Calculated properties

formula  symmetry  system  functional  remark  result  experiment
GaOsNbBe  F-43m, #216  -  r²SCAN  -  CBM effective mass 0.58 mₑ  -
MgCd2Hg2Se5  Imm2  -  PBEsol  without LO-TO splitting  maximum zone-center phonon frequency (no LO-TO splitting) 288 cm-1  -
AlBa2Si3  Imm2, #44  -  r²SCAN  -  electronic density of states near the Fermi level (within about 0.2 eV) 0.483 states/eV per atom; direction-averaged Drude plasma frequency 3.209 eV; directionally averaged resistivity–mean free path product 22.60 10⁻¹⁶ Ω m²  -
wurtzite AlN  P63mc, #186  -  PBEsol  -  cell volume per atom 10.5 Å3/atom  volume = 10.43 Å³/atom (diffraction)
TiTaInC  P63mc  -  TM  -  calculated energy gap 0.00 eV  -
PbAgF6  P-1, #2  -  PBEsol  -  density 5.207 g/cm^3; mean nearest-neighbour (NN) spacing 2.066 angstrom; c lattice constant 5.830 angstrom; ⟨d⟩ from the Pb site to its 6 NNs 2.103 angstrom  -
L12 Pt3Ni  Pm-3m  -  optB88-vdW  -  cell volume per atom 14.7 Å3/atom  -
TlPt2Hf2Sb  I-42d, #122  -  PBEsol  doubtful  average ε∞ 18.26; average lattice thermal conductivity at room temperature 7.909 W/(m K); κL (⊥ c, 300 K) 8.069 W/(m K); lattice contribution to the c-axis thermal conductivity at room temperature 7.589 W/(m K); average κL at room temperature (isotopically pure) 7.939 W/(m K); long-wavelength index of refraction (isotropic average) 4.273  -
InCr2B  P63/mmc, #194  -  LDA  doubtful  ΔHf 0.05 eV/atom  -
CdLiRbF6  P312, #149  -  r²SCAN+SOC  doubtful: a missing or small moment may come from starting with too little spin, or none  calculated energy gap 0.00 eV  -
chalcopyrite CuBS2  -  +2.25% (100) biaxial strain, out-of-plane dimension fixed  PBEsol  -  lowest ω_opt(Γ) (< 0 if imaginary) 100.6 cm-1; average ε∞ 8.613; long-wavelength index of refraction (isotropic average) 2.935  -
Hg2Cd2SSe3  Pm, #6  -  r²SCAN  -  density 6.562 g/cm^3; mean nearest-neighbour (NN) spacing 2.608 angstrom; lattice parameter a 7.041 angstrom; b-axis length 4.315 angstrom; c lattice constant 7.454 angstrom; β angle of the conventional unit cell 90.04 °  -